Computed values

When CsCrSe2 [R-3m] is calculated with PBEsol (remark: doubtful), the conduction-band effective mass is 0.50 m₀.

When Ba4Hf3Se10 [I4/mmm] (on the lattice of Ba4Hf3S10) is calculated with r2SCAN, the theoretical minimum direct energy gap is 0.539 eV.

When Pd6HfGe4 [P-6m2] is calculated with PBEsol, the lowest zone-center optical phonon frequency (negative if imaginary) is 57.45 1/cm.

We ran DD-RSH-CAM on oxygen [P4_12_12] and found that its net magnetization is 1.0 Bohr magnetons per atom.

We ran PBEsol on YAl6BN8 [P3m1] and found that its lowest zone-center optical phonon frequency (negative if imaginary) is -34.07 1/cm, its one-third of the trace of the high-frequency dielectric tensor is 5.400, its polarization-averaged long-wavelength refractive index is 2.324 and its birefringence Δn (ne − no) is -0.101.

We ran LDA on C10H11NTe [P-1] (at 1 GPa) and found that its theoretical bandgap is 2.6 eV.

When Cs2NaInCl6 (Fm-3m) is measured, the optical gap is 4.9 eV (powder, UV-vis absorption). We ran PBEsol on double perovskite cesium sodium indium chloride and found that its theoretical bandgap is 3.1 eV.

We ran PBEsol on Cs2NaRuC6N6 [Fm-3m] and found that its formation energy from the elements is -0.1 eV per atom.

We ran PBEsol on Ru3Ni2Cu [P4mm] (on the lattice of Co3Ni2Cu) and found that its density of states within about 0.2 eV of the Fermi energy is 1.017 states/eV per atom.

We ran GW (G₀W₀@r2SCAN) on P4Ta2O11 [P-1] and found that its theoretical bandgap is 4.4 eV.

When Rb2ZnSnTe4 [I-42m] is calculated with r2SCAN, the V/N is 36 Å^3/atom.

When SnZnSSe [P3m1] (+2% biaxial strain in the (0001) plane) is calculated with TASK, the conduction-band effective mass is 0.55 m₀.

We ran r2SCAN on C12H10Cl2ZnN2O4 [P-1] (on the lattice of C12H10Cl2HgN2O4) and found that its theoretical bandgap is 2.9 eV.

We ran OFR2 on WRu4 [I4/m] and found that its V/N is 14 Å^3/atom.

When Sn3Si4Ge7 [R3m] (R3m order with 14% unlike pairs) is calculated with BLYP (remark: doubtful: it includes the strain energy of another functional's geometry), the energy relative to the R3m ordering with 29% unlike pairs is -0.888 meV per atom.

We ran PET-OMAD-S (machine-learned potential) on Hf4AlC3 [P6_3/mmc] and found that its V/N is 14 Å^3/atom.